First-principles data

| crystal | space group | case | functional | result | experimental value |
|---|---|---|---|---|---|
| hexagonal CoNi3 | P-6m2, no. 187 | - | r2SCAN | average DOS within approximately ±0.2 eV of the Fermi level 1.163 states/eV per atom; mean Fermi speed 2.988 10⁵ m/s; degree of spin polarisation around E_F -76.75 %; largest atomic spin magnetic moment 1.935 μ_B | CoNi3 (alloy, Fm-3m): ordered moment = 1.9 μB (for Co, neutron diffuse scattering) |
| YTi2Co2 | I4/mmm | (100) surface, 4.1 Å film | PBEsol | work function Φ 3.23 eV | - |